Crystal  Space group  Case  Functional  Remark  Result  experiment
Se3TeZr4  Pmm2  -  SevenNet-0 (machine-learned potential)  -  shear modulus (Hill average) 46.04 GPa; Young's modulus (Hill average) 118.8 GPa; highest zone-centre vibration of the computed cell 207.4 cm⁻¹; Poisson's ratio (Hill average) 0.290; longitudinal speed of sound in a polycrystal 4.692 km/s; transverse speed of sound in a polycrystal 2.553 km/s  -
N4Sc3Zr2  R-3m  -  SevenNet-l3i5 (machine-learned potential)  -  lowest optical phonon at the zone centre (negative if imaginary) 71.30 cm⁻¹  -
A15 Nb3Pb  Pm-3n  -  rVV10  -  volume 19.8 Å³ per atom  volume = 18.30 Å³/atom (diffraction)
SnGeTe3  Ima2  (010) surface, 12.6 Å film  HSE12  doubtful  work function 4.62 eV  -
CdMgTe2 (110) surface  Pmc21  11.9 Å thick  r2SCAN+D4  -  electron affinity 3.49 eV  -
CuNiSiSr  P-6m2  -  DFT (PBEsol)  -  volume 18.5 Å³ per atom  -
Ti2Mo5  R-3m  Pb substituting for Mo (site 2 of 3), 1 in 20  r2SCAN+rVV10+SOC  -  substitution energy 1.63 eV  -
α-ThSi2-type strontium disilicide  -  -  HISS  -  density of states within about 0.4 eV of the Fermi level 0.233 states/eV per atom  -
Br2ClY  C2/m  -  rVV10  doubtful  mean electron mass 1.20 electron masses  -
silver aluminum oxide (110) surface  I-42d  5.2 Å thick  DFT (LDA)  -  theoretical band gap 1.33 eV  bulk AgAlO2 (Pna21): band gap = 2.95 eV (powder)
Pt9Ti2Zr  P4/mmm  neutral Pt vacancy defect (Vac_Pt) (site 4 of 4), 24-atom supercell, referenced to the pure elements  hybrid DFT (HSE06)  doubtful: it includes the strain energy of another functional's geometry  defect formation energy 2.28 eV  -
Cs4LiAg3Ti2Te8  C2  -  DFT (PBEsol)  -  energy of formation -0.78 eV per atom  -